{"compound": "ScNbO4", "space_group": "C2/m", "system": "(110) surface, 7.4 Å film", "method": "HISS+SOC", "theoretical bandgap [eV]": 6.12, "experiment": "bulk ScNbO4 (monoclinic wolframite-type, P2/c): band gap 4.8 eV (powder, UV-vis diffuse reflectance)"}
{"compound": "rhombohedral In4CuPd2(10-11) surface", "space_group": "R-3m", "system": "10.9 Å thick film", "method": "DFT-HSE06", "remark": "doubtful: it includes the strain energy of another functional's geometry", "surface formation energy [J m-2]": 0.69}
{"compound": "ZnTaTiC", "system": "film with its surfaces parallel to the (11-20) planes, thickness ≈ 9 Å, indices referred to the ordered cell, Zr substituted for the outermost Ti", "method": "DFT-PBEsol", "work function Φ [eV]": 3.04}
{"compound": "hexagonal SnHf3N2", "space_group": "P6_3/mmc", "system": "neutral Hf vacancy (3-fold site), 36-atom supercell, referenced to the pure elements", "method": "DFT-PBEsol", "E_form [eV]": 2.33}
{"compound": "monoclinic BiRuAs", "space_group": "P2_1/c", "method": "SevenNet-0 (machine-learned potential)", "B0 [GPa]": 94}
{"compound": "hexagonal InCoSc3", "space_group": "P6_3/mmc", "system": "Fe-on-Co substitution, 1/6 substitution", "method": "DFT-r2SCAN", "cell length a [Å]": 6.881, "unit-cell edge length c [Å]": 5.104, "average distance from the impurity site to the 8 nearest atoms [Å]": 2.485, "relative variation of the volume per atom [%]": 0.014}
{"compound": "tetragonal CrN", "space_group": "I4/m", "method": "DFT-PBEsol", "enthalpy of formation [eV/atom]": -0.59, "experiment": "CrN (Fm-3m): formation enthalpy -29.8 kcal/mol (298 K)"}
{"compound": "YCu2Si2", "space_group": "I4/mmm", "system": "(100) surface, 7.9 Å film", "method": "OFR2", "remark": "doubtful: it includes the strain energy of another functional's geometry", "surface formation energy [J m-2]": 1.77}
{"compound": "AlNi5Se2", "system": "neutral Se-on-Ni antisite (10-fold site) in a sheet, 32-atom supercell, referenced to the pure elements", "method": "SCAN+rVV10", "remark": "doubtful: it includes the strain energy of another functional's geometry", "E_form [eV]": 1.79}
{"compound": "trigonal Sn3Pd2RhY3", "space_group": "P31m", "system": "Cd-on-Sn substitution, 1/9 substitution", "method": "r2SCAN+SOC", "near-Fermi-level density of states (DOS, window half-width ≈ 0.4 eV) [states/eV per atom]": 0.440}
{"compound": "LiCa2RuO6", "space_group": "P21/c", "system": "neutral Li-on-Ru antisite, 40-atom cell", "method": "DFT-r2SCAN", "highest spin moment of any atom [Bohr magnetons]": 0.678}
{"compound": "rhombohedral LaNa3Cl6", "space_group": "R-3", "method": "DFT-PBEsol", "enthalpy of formation [eV/atom]": -2.06}
{"compound": "tetragonal PtTl2Cl4Br2", "space_group": "I4/mmm", "method": "DFT-r2SCAN", "theoretical bandgap [eV]": 1.50}
{"compound": "ZrNb3Al2C2", "space_group": "P3m1", "system": "B substituting for C (next to 3 Nb and 3 Zr), 1 in 8", "method": "r2SCAN+D3(BJ)", "remark": "doubtful", "substitutional energy [eV]": 0.91}
{"compound": "monoclinic VNaCs2O4(010) surface", "space_group": "P2_1/m", "system": "9.2 Å thick film", "method": "DFT-r2SCAN", "electron affinity χ [eV]": 1.35}
{"compound": "rhombohedral BiMgO3(11-20) surface", "space_group": "R-3", "system": "11.1 Å thick film", "method": "HISS+SOC", "remark": "doubtful: it includes the strain energy of another functional's geometry", "surface formation energy [J m-2]": 0.72}
{"compound": "trigonal ZnHgBe2Te4(11-20) surface", "space_group": "P3m1", "system": "10.4 Å thick film", "method": "DFT-HSE06", "theoretical direct band gap [eV]": 2.182}
{"compound": "CaSO4", "space_group": "P6422", "system": "Mg substituting for Ca, 1 in 6", "method": "DFT-r2SCAN", "theoretical largest eigenvalue gap in the neighborhood of the Fermi level [eV]": 6.366, "theoretical HOMO-LUMO gap [eV]": 6.366}
{"compound": "rhombohedral Ni3PdSc4", "space_group": "R-3m", "method": "DFT-r2SCAN", "near-Fermi-level density of states (DOS, window half-width ≈ 0.2 eV) [states/eV per atom]": 0.658}
{"compound": "Zr6AlGaSe2", "space_group": "Amm2", "method": "DFT-HSE06", "cell volume per atom [Å^3/atom]": 21.1}
{"compound": "orthorhombic AlCu14Au", "space_group": "Amm2", "system": "neutral Au-on-Cu antisite (site 2 of 7), 48-atom supercell, referenced to the pure elements", "method": "PET-OMat-S (machine-learned potential)", "E_form [eV]": -0.04}
{"compound": "hexagonal MoWTa2P4", "space_group": "P-6m2", "system": "neutral Ta vacancy, 32-atom supercell, referenced to the pure elements", "method": "r2SCAN+D3(BJ)", "remark": "doubtful: it includes the strain energy of another functional's geometry", "E_form [eV]": 3.39}
{"compound": "monoclinic VNbO5", "space_group": "P2_1/m", "method": "r2SCAN+D3(BJ)", "effective mass of electrons [m₀]": 2.05}
{"compound": "tetragonal In2CuAuTe4", "space_group": "I-4", "method": "DFT-PBEsol", "B0 [GPa]": 51}
{"compound": "NbMo2N3", "space_group": "P6322", "method": "HSE12", "near-Fermi-level density of states (DOS, window half-width ≈ 0.4 eV) [states/eV per atom]": 0.354}
{"compound": "rhombohedral Al3Ga2P2Sb3", "space_group": "R3m", "system": "neutral Ga vacancy (site 1 of 2), supercell of 40 atoms", "method": "DFT-r2SCAN", "remark": "doubtful: the moment doesn't fit the electron count, so bands are partly filled on this k-mesh", "theoretical largest eigenvalue gap in the neighborhood of the Fermi level [eV]": 0.303, "theoretical HOMO-LUMO gap [eV]": 0.000}
{"compound": "RbMgIrCl6", "space_group": "P312", "system": "(11-20) surface, 9.4 Å film", "method": "DFT-HSE06", "average nearest-neighbor distance [Å]": 2.416, "z_max − z_min of the slab's atomic positions [Å]": 9.143, "minimum distance between any two atoms [Å]": 2.237}
{"compound": "tetragonal Pt3Sc2Ca(110) surface", "space_group": "P4/mmm", "system": "9.2 Å thick film", "method": "DFT-HSE06", "work function Φ [eV]": 3.37}
{"compound": "CaNbBi2O8", "space_group": "Cmmm", "system": "(010) surface, 3.6 Å film", "method": "r2SCAN+D3(BJ)-ATM", "near-Fermi-level density of states (DOS, window half-width ≈ 0.2 eV) [states/eV per atom]": 0.526}
{"compound": "trigonal Cu2Pt7", "space_group": "P-31m", "system": "neutral B interstitial, supercell of 27 atoms", "method": "DFT-HSE06", "near-Fermi-level density of states (DOS, window half-width ≈ 0.4 eV) [states/eV per atom]": 0.599}
{"compound": "tetragonal Ga2ZnPt2(100) surface", "space_group": "P4/mbm", "system": "6.9 Å thick film", "method": "HISS", "theoretical bandgap [eV]": 0.00}
{"compound": "In2AsBi", "space_group": "I-42d", "system": "(110) surface, 4.6 Å film", "method": "DFT-r2SCAN", "electron affinity χ [eV]": 3.53}